Simulation summary

At the DFT-r2SCAN level, InAsO4 in I41/a, no. 88 shows a wavenumber of the lowest-lying optical phonon at the Brillouin zone centre (negative if imaginary) of 125.5 cm^-1.
According to DFT-HSE06, intermetallic Nb2Ru in P-3m1, no. 164 (at 8 GPa) (remark: without LO-TO splitting) has a highest phonon wavenumber at q = 0 (without LO–TO splitting) of 269 cm^-1.
According to PET-MAD-S 1.6 (machine-learned potential), RbKZnO2 in I4mm has an incompressibility of 33 GPa.
At the DFT (LDA) level, intermetallic MoRu4Al3 in P4/mmm, no. 123 shows a mean density of states in a window of roughly ±0.2 eV centred on EF of 0.429 states/eV per atom.
According to DFT-r2SCAN, Ti4O in Pm-3m has an electron-phonon coupling constant λ of 0.386 and an electron mean free path at 300 K of 4.198 nm.
At the SevenNet-0 (machine-learned potential) level, SnO2 (tin oxide) in Pnma, no. 62 shows a V/N of 12 Å^3/atom. When SnO2 (P42/mnm) is measured, the volume is 11.92 Å³/atom (diffraction).
At the DFT-PBEsol level, SrYLiSe3 (strontium yttrium lithium selenide) in Cmcm, no. 63 shows a V/N of 24 Å^3/atom.
According to GFN1-xTB (tight binding), GeSi3 in I-42d (-1.5% uniaxial strain along [100]) (remark: without LO-TO splitting) has a highest phonon wavenumber at q = 0 (without LO–TO splitting) of 442 cm^-1. Experimentally, Si0.75Ge0.25 (diamond-type random alloy, Fd-3m) has a highest zone-centre phonon of 502 cm⁻¹ (film, 300 K, Raman scattering).
At the r2SCAN+D3(BJ) level, COSe in R3m, no. 160 (same cell size and shape as COS) shows a wavenumber of the lowest-lying optical phonon at the Brillouin zone centre (negative if imaginary) of 107.8 cm^-1.
According to DFT-HSE06, Ti2W2CN3 in Pmm2 has a heat of formation of -0.7 eV per atom.
According to DFT-PBEsol, BeMg3Te2S2 in Cm, no. 8 has a polycrystalline longitudinal elastic wave velocity vl of 4.679 km s⁻¹, a S-wave velocity of the polycrystalline material of 2.301 km s⁻¹ and a θD from elastic constants of 263.8 K.
At the DFT-PBEsol level, Cd4HgTe5 in R3m shows a heat of formation of -0.3 eV per atom.
According to DFT-r2SCAN, MoPd3Se8 (molybdenum palladium selenide) in R-3, no. 148 has a V/N of 20 Å^3/atom.
According to r2SCAN+D4, cubic CdO2 in Pa-3, no. 205 has a calculated min. direct gap of 1.980 eV.
According to PET-MAD-S 1.6+D3(BJ) (machine-learned potential), KAgPtF6 (potassium silver platinum fluoride) in P312, no. 149 (remark: without LO-TO splitting) has a highest phonon wavenumber at q = 0 (without LO–TO splitting) of 592 cm^-1.
According to PBEsol+DMFT, Ta3NbC2N2 in Pmm2, no. 25 has a largest long-lived d-shell local moment in the paramagnetic state of 0.070 μ_B, a maximum equal-time d-shell moment of 1.638 μ_B and a QP mass enhancement of 1.024.
At the PET-MAD-S 1.6 (machine-learned potential) level, intermetallic PtAg5 in P-62m, no. 189 shows a V/N of 17 Å^3/atom.
At the MS2 level, intermetallic TaPt2 in Immm, no. 71 shows a calculated Eg of 0.0 eV.
According to EAM (force field), intermetallic TiAl3 in Pmmm, no. 47 (remark: doubtful: it relaxed to a cell whose proportions differ from the given one's by over 8%) has a V/N of 17 Å^3/atom.
At the vdW-DF2 level, intermetallic YScPtPd in F-43m, no. 216 shows a wavenumber of the lowest-lying optical phonon at the Brillouin zone centre (negative if imaginary) of 59.21 cm^-1.
At the HSEsol level, LiN3 in R-3m shows a V/N of 11 Å^3/atom.
At the DFT-r2SCAN level, Sn2Ge2STe3 in R3m (remark: without LO-TO splitting) shows a highest phonon wavenumber at q = 0 (without LO–TO splitting) of 211 cm^-1.
At the DFT-r2SCAN level, AgTaO3 in C2/m (-1.6% biaxial strain in the (010) plane) shows a maximum first-shell O–neighbour separation r_max of 2.253 Å and a lattice strain perpendicular to the (010) planes of 1.686 %.
At the DFT-r2SCAN level, IrPTe in P213, no. 198 shows a V/N of 19 Å^3/atom.